We ran r2SCAN on InBiSi2O7 (C2, #5) and found that its enthalpy of formation is -2.41 eV per atom. When Ru3PtAl4 (Pmmm) is calculated with HSE06, the bulk modulus is 224 GPa. When Cu2ZnGeS4 (Pmn21, #31) (at 12 GPa) is calculated with HSE06, the lattice parameter along the a axis is 7.123 angstrom, the unit-cell edge length b is 6.241 angstrom, the c lattice constant is 5.980 angstrom, the theoretical density is 4.914 g/cc, the average nearest-neighbor distance ⟨d_NN⟩ is 2.184 angstrom and the avg. NN distance at the Zn site (4 neighbors) is 2.260 angstrom. In the lab, Cu2ZnGeS4 (orthorhombic, Pmn21) at ambient pressure shows a density of 4.37 g/cm³ (experimental density). In the lab, Cu2ZnGeS4 (Pmn21) shows a = 7.509, b = 6.479, c = 6.192 Å (powder, on the paper's own axes). We ran PBEsol on Nb6MoPd (I4/mmm) (-1% biaxial strain in the (110) plane) and found that its volume per atom is 16.7 Å³ per atom. We ran N12 on MnFe6Ge6 (P6/mmm, #191) (+2% uniaxial strain along [11-20]) and found that its density of states within about 0.4 eV of the Fermi energy is 0.876 states/eV per atom, its DOS spin polarization near E_F is -43.88 % and its highest spin moment of any atom is 3.532 Bohr magnetons. We ran r2SCAN on Na4CuI5 (R-3m, #166) and found that its average electron effective mass is 0.62 m_0. When HfFeAl5 (P4/mmm, #123) (at 10 GPa) is calculated with HSE06, the density of states within about 0.2 eV of the Fermi energy is 0.270 states/eV per atom. We ran PBEsol on wurtzite CdTe (P63mc) and found that its elastic tensor component C13 is 28.11 GPa, its elastic tensor component C33 is 71.53 GPa, its elastic tensor component C44 is 11.81 GPa, its Poisson's ratio ν_H in the Hill approximation is 0.350, its speed of sound (longitudinal, polycrystalline) is 3.210 km/s and its polycrystalline transverse sound velocity is 1.540 km/s. Experiment gives CdTe (F-43m) a longitudinal speed of sound of 3.08 km/s. Experiment gives CdTe (zincblende, F-43m) a Poisson's ratio of 0.41 and a transverse speed of sound of 1.7 km/s (300 K). We ran r2SCAN on Te (P3121, #152) (+5.4% shear strain between [11-20] and [1-100]) and found that its calculated smallest direct gap is 0.469 eV. Experimentally, unstrained Te (P3121) has a band gap of 0.33 eV (298 K). When TiCr2Ag9 (P4/mmm, #123) (on the lattice of TiCr2Pt9) is calculated with MACE-MPA-0 (machine-learned potential), the bulk modulus is 205 GPa. When In3SnBi (P21/m) is calculated with PBEsol (remark: doubtful), the density of states within about 0.2 eV of the Fermi energy is 0.394 states/eV per atom. We ran PET-MAD-S 1.6 (machine-learned potential) on BaCdSeTe (R3m, #160) (remark: without LO-TO splitting) and found that its ω_max(Γ) is 139 cm-1. When C14H4Te12 (P-1, #2) (at 4.5 GPa) is calculated with r²SCAN+D3(BJ), the largest H–ligand distance in the first coordination shell is 1.085 angstrom and the volumetric change is -16.64 %. When trippkeite (CuAs2O4) is calculated with LDA, the net spin moment is 0.00 Bohr magnetons per atom. In the lab, it shows a net moment of 0.15 μB/atom (at 1.85 K, by SQUID magnetometry, on randomly oriented crystals). When RuPN (Pmn21, #31) (Pm order) is calculated with PET-OMat-S (machine-learned potential), the volume per atom is 11.6 Å³ per atom. When YScTl2Se4 (P2/m, #10) is calculated with PBEsol (remark: without LO-TO splitting), the ω_max(Γ) is 234 cm-1. When PtCuAl (Imma, #74) (at 5 GPa) is calculated with r2SCAN, the largest Pt–ligand distance in the first coordination shell is 3.031 angstrom and the volumetric change is -2.589 %. We ran r²SCANh on Na2AuCoO4 (Pm) and found that its net spin moment is 0.00 Bohr magnetons per atom. When TiNi3Ge2 (P63/mmc, #194) (-2.4% uniaxial strain along [0001]) is calculated with r2SCAN, the volume per atom is 12.4 Å³ per atom. We ran PET-OMat-S (machine-learned potential) on RuAgCu2 (P2/m) (+2.4% biaxial strain in the (001) plane) and found that its strain energy per atom is 14.80 meV/atom and its mean in-plane stress σ_∥ (positive = tensile) is 6.693 GPa. We ran mBEEF on CuTiNS (R-3m, #166) and found that its density of states within about 0.2 eV of the Fermi energy is 0.120 states/eV per atom. When BaNa2SiS3Se (P1, #1) is calculated with WC, the calculated smallest direct gap is 2.636 eV. When Cu2TlAlSe4 (I-42m, #121) is calculated with SevenNet-0 (machine-learned potential), the volume per atom is 24.5 Å³ per atom. When W5Mo4Fe (P4/mmm, #123) is calculated with SevenNet-l3i5 (machine-learned potential), the isotropic shear modulus μ (Hill approximation) is 62.68 GPa, the Young's modulus (Voigt–Reuss–Hill average) is 174.2 GPa, the elastic tensor component C11 is 348.0 GPa, the elastic tensor component C12 is 225.0 GPa, the elastic tensor component C13 is 219.4 GPa and the elastic tensor component C33 is 348.0 GPa. When Y5AuIn4 (P4/mmm, #123) is calculated with PET-OMat-S (machine-learned potential), the enthalpy of formation is -0.59 eV per atom. We ran PBEsol+DMFT on SrCrS2 (P4/nmm, #129) (on the lattice of BaCrS2) and found that its largest long-lived d-shell local moment in the paramagnetic state is 3.756 Bohr magnetons and its highest instantaneous on-site magnetic moment of the d electrons is 3.901 Bohr magnetons. When Y4C3 (I-43d, #220) (at 1.5 GPa) is calculated with PBEsol (remark: doubtful: the gap is so narrow that the bands may be inverted), the average electron effective mass is 0.09 m_0. When ordered Cd0.625Hg0.375S (P3m1, #156) (+0.8% biaxial strain in the (11-20) plane) is calculated with PBEsol, the strain energy per atom is 0.668 meV/atom and the mean in-plane stress σ_∥ (positive = tensile) is 0.635 GPa. We ran LDA on ordered Mg0.5Zn0.5S (P-4m2, #115) (-0.75% biaxial strain in the (001) plane) and found that its volume per atom is 20.0 Å³ per atom. When CoAgNi6 (P2/m, #10) is calculated with r2SCAN, the net spin moment is 0.77 Bohr magnetons per atom. We ran r2SCAN on CsLaSn2O6 (P4/mmm, #123) (-0.5% uniaxial strain along [001]) and found that its strain energy per atom is 0.402 meV/atom and its σ_uniaxial (tensile > 0) is -1.384 GPa. We ran r2SCAN on ZnGaAlSe4 (I-4, #82) and found that its volume per atom is 24.2 Å³ per atom.